Task: estimate the DFT (PBE) result for Au2HfAl (Fm-3m, No. 225).
Answer: V/N 18.2 Å^3/atom

Measurements on CsCuS6 (P-1) find a volume of 25.24 Å³/atom (diffraction).
Task: estimate the DFT (PBEsol) result for CsCuS6 (P-1, No. 2).
Answer: V/N 24.9 Å^3/atom

Experiment gives Ag7AsS6 (P213) a volume of 20.52 Å³/atom (diffraction).
Task: estimate the BEEF-vdW result for Ag7AsS6 (P2_13, No. 198).
Answer: V/N 22.3 Å^3/atom

Task: estimate the BEEF-vdW result for schreibersite (triiron phosphide).
Answer: V/N 11.4 Å^3/atom

Experiment gives Dy4GaSbS9 (Aea2) a volume of 21.73 Å³/atom (293 K, diffraction).
Q: What does revPBE give for Dy4GaSbS9 (Aea2, No. 41)?
A: The V/N is 22.9 Å^3/atom.

Task: estimate the DFT (PBE) result for europium (Im-3m, No. 229).
Answer: V/N 42.1 Å^3/atom

Experiment gives RhSe2 (Pa-3) a volume of 17.84 Å³/atom (diffraction).
Task: estimate the DFT (r2SCAN) result for pyrite-type rhodium diselenide (Pa-3, No. 205).
Answer: V/N 18.5 Å^3/atom

As measured, ScCo2 (Fd-3m) has a volume of 13.63 Å³/atom (diffraction).
Task: estimate the DFT (r2SCAN) result for cubic Laves phase ScCo2.
Answer: V/N 13.6 Å^3/atom

As measured, CoTiO3 (R-3) has a volume of 10.31 Å³/atom (diffraction).
Q: What does HSEsol give for CoTiO3 (R-3)?
A: The V/N is 10.0 Å^3/atom.

Measurements on TaCl4 (C2/m) find a volume of 24.57 Å³/atom (diffraction).
Q: What does vdW-DF3-opt2 give for tantalum(IV) chloride (C2/m, No. 12)?
A: The V/N is 23.9 Å^3/atom.

Experimentally, Sr2CuO2Cl2 (I4/mmm) has a volume of 17.63 Å³/atom (diffraction).
Task: estimate the DFT (LDA) result for SCOC (I4/mmm, No. 139).
Answer: V/N 16.4 Å^3/atom

In experiments on AgI (F-43m), the volume is 34.31 Å³/atom (diffraction).
Q: What does PBE+D3 give for zinc-blende silver monoiodide?
A: The V/N is 34.4 Å^3/atom.